DFT results

a MgCd₂Zn₂Se₅(112̄0) slab (R3m, rhombohedral) (4.1 Å slab) was studied in HSE03, where its ionization energy equals 6.37 eV.

a TiWCu(100) slab (P4/nmm, tetragonal) (4.7 Å slab) was studied in hybrid DFT (HSE06) (remark: doubtful: it includes the strain energy of another functional's geometry), where its surface energy equals 2.86 J/m2.

Within DFT (r2SCAN), K4Pt2Te3Se (Cm) is found to have a formation energy of -0.98 eV/atom.

Within hybrid DFT (HSE06), a Nb_In center in wurtzite indium nitride (1/18 substitution) is found to have a computed widest gap near the Fermi level of 0.749 eV and a computed gap between filled and empty levels of 0.000 eV. In the lab, undoped InN (wurtzite, P63mc) shows a band gap of 0.69 eV (298 K).

Within DFT-LDA, K₂CdGeSe₂S₂ (C2, monoclinic) (remark: doubtful: it includes the strain energy of another functional's geometry) is found to have an energy of mixing from K2CdGeSe4 and K2CdGeS4 in the I-42m structure of 5.565 meV/atom.

The (100) surface of BaCuSn (P4/nmm) (7.0 Å film) was studied in DFT (r2SCAN) (remark: doubtful), where its density of states within about 0.2 eV of the Fermi level equals 0.913 states/eV per atom.

A Sb_Ge center in La₂Cu₂GeSn (P6̄m2, hexagonal) (1/4 substitution) was studied in HISS, where its density of states within about 0.4 eV of the Fermi level equals 0.380 states/eV per atom.

a lutetium phosphate(001) slab (I4₁/a, tetragonal) (13.7 Å slab) was studied in DFT (PBEsol), where its ionization energy equals 7.30 eV.

Within WC, a Pt_Ge center in quartz-type germania (1/9 substitution) (remark: doubtful: it includes the strain energy of another functional's geometry) is found to have a substitution energy of 6.02 eV.

A Fe_Ag center in AgNCO (Cmcm, orthorhombic) (1/8 substitution) was studied in hybrid DFT (HSE06), where its computed widest gap near the Fermi level equals 1.264 eV, its computed gap between filled and empty levels equals 1.264 eV, its net spin moment of the cell equals 3 μB and its largest spin moment on one atom equals 2.877 μB. In the lab, undoped AgNCO (Cmcm) shows an optical gap of 4.0 eV (optical).

A Sb_Sn center in HfSnS₄ (C2/m, monoclinic) (1/6 substitution) was studied in r²SCAN+D3(BJ)-ATM, where its substitution energy equals 0.79 eV.

Within DFT (PBEsol), an Oᵢ× center in HfPtCuIn (F4̄3m, cubic) (32-atom simulation cell) is found to have a density of states within about 0.4 eV of the Fermi level of 0.326 states/eV per atom.